Calculated properties

With rigid-ion Morse (force field), we obtain for ordered Ge0.5Si0.5O2 (space group Cmmm, No. 65) (-1% uniaxial strain along [100]) an atomic volume of 8.8 Å^3/atom.
Calculations on In4AlP2Sb3 (space group R3m, No. 160) (+1.5% biaxial strain in the (0001) plane) with PBEsol yield a lattice strain perpendicular to the (0001) planes of -0.896 %.
With TPSS, we obtain for a two-dimensional crystal of GeSSe an ionization energy of 5.63 eV.
With PBE, we obtain for TiVMoN3 (space group P3m1, No. 156) (at 6 GPa) a density of electronic states g(E) within roughly 0.2 eV on either side of the Fermi level of 0.492 states/eV per atom.
With vdW-DF, we obtain for NaAuTe (space group P63/mmc) (-1% uniaxial strain along [0001]) (remark: without LO-TO splitting) an ω_max(Γ) of 168 cm-1.
With optB86b-vdW, we obtain for VPb2 (space group P6222, No. 180) a calculated bandgap energy of 0.00 eV.
With GW (G0W0 from PBE), we obtain for Ga2AlP2Sb (space group I-4m2, No. 119) a calculated minimum direct band gap of 1.125 eV.
With WC, we obtain for Mn4InAlB4 (space group Cmmm, No. 65) (spins ferromagnetic) (remark: doubtful: it includes the strain energy of another functional's geometry) a ΔEf of -0.31 eV atom⁻¹.
With PBEsol, we obtain for Zr3GeO8 (space group I-42m, No. 121) (+0.8% biaxial strain in the (001) plane) a strain energy Es of 1.921 meV atom⁻¹ and a mean in-plane stress σ∥ (positive = tensile) of 3.881 GPa.
Calculations on β-tridymite SiO2 (space group P63/mmc) (-0.8% uniaxial strain along [0001]) with HSE06@PBE yield a calculated bandgap energy of 7.18 eV. As measured, unstrained SiO2 (amorphous) has a band gap of 8.9 eV (approximate).
With r2SCAN, we obtain for GeSi5C5Sn (space group Cm, No. 8) (remark: doubtful) a density of electronic states g(E) within roughly 0.4 eV on either side of the Fermi level of 0.077 states/eV per atom.
With optB88-vdW, we obtain for beta-PbO (space group Pbcm) (started as Pbcm) a ΔEf of -1.26 eV atom⁻¹. As measured, it has a formation enthalpy of -217.3 kJ/mol (at 298 K).
With PBEsol, we obtain for Si2GeN4 (space group P21/m) a lattice parameter a of 7.742 Å, a length of lattice vector b of 2.965 Å, a c of 7.774 Å, a crystal density of 3.958 g/cm^3, a nearest-neighbor distance averaged over all atoms of 1.748 Å and a conventional unit cell angle β of 119.6 °.
With HSE06@PBE, we obtain for Al2InGaO6 (space group P-6m2) (at 6 GPa) a calculated minimum direct band gap of 3.892 eV.
With r2SCAN, we obtain for Pt2Ni3Ge2Si3 (space group P3m1) a ΔEf of -0.08 eV atom⁻¹.
Calculations on ordered AlSb0.25As0.75 (space group P-43m, No. 215) (+0.75% biaxial strain in the (001) plane) with PBEsol yield a lowest q = 0 optical phonon frequency ν_opt (minus sign if imaginary) of 78.68 cm-1.